We ran DD-RSH-CAM on C2HCl5 in P2_1/c, #14 and found that its calculated band gap is 9.11 eV. In the lab, unstrained NiSi (Pnma) shows a band gap of 0 eV (a metal, no gap). We ran HSEsol on MnP-type nickel monosilicide in Pnma, #62 (+3.6% shear, axes [001] and [100]) and found that its calculated band gap is 0.00 eV. In experiments on unstrained WO3 (P21/c), the band gap is 2.6 eV (bulk). When WO3 (tungsten trioxide) in P-42_1m, #113 (+1.5% isotropic strain within the (110) plane) is calculated with DD-RSH-CAM, the calculated band gap is 3.01 eV. When K4Pt2Te3Se in Cm, #8 (+0.8% isotropic strain within the (100) plane) is calculated with r2SCANh, the calculated band gap is 1.60 eV. We ran WC on Ag3Pd3Sn2 in R3m, #160 and found that its calculated band gap is 0.00 eV. When InBP2 in P-4m2, #115 is calculated with DFT (PBEsol), the calculated band gap is 0.00 eV. We ran r2SCAN meta-GGA on MgMoN2 in P63/mmc and found that its calculated band gap is 0.85 eV. We ran HSE06 hybrid DFT on CaLaYCu6 in P6/mmm, #191 and found that its calculated band gap is 0.00 eV. We ran HISS+SOC on Sc6TeSe in Amm2, #38 (+3% biaxial (001) strain at constant perpendicular cell length) and found that its calculated band gap is 0.00 eV. We ran WC on Ti2TaFe in P4/mmm, #123 and found that its calculated band gap is 0.00 eV. When ZrTaSTe3 in P3m1, #156 (+3% isotropic strain within the (0001) plane) is calculated with HSE06+D3(BJ), the calculated band gap is 0.00 eV. When a sheet of AmOI is calculated with DFT (PBEsol) (remark: doubtful), the calculated band gap is 0.00 eV. We ran r2SCAN-L on Sc2TaC2 in C2/c, #15 (-3% isotropic strain within the (001) plane) and found that its calculated band gap is 0.00 eV. When SrZnOTe in P6_3mc, #186 is calculated with GW (G₀W₀@PBEsol), the calculated band gap is 3.03 eV. When La2TiN2Se2 in I4/mmm, #139 is calculated with HSE12s, the calculated band gap is 1.08 eV. We ran MVS on VMo2Si2C5 in P3m1, #156 and found that its calculated band gap is 0.00 eV.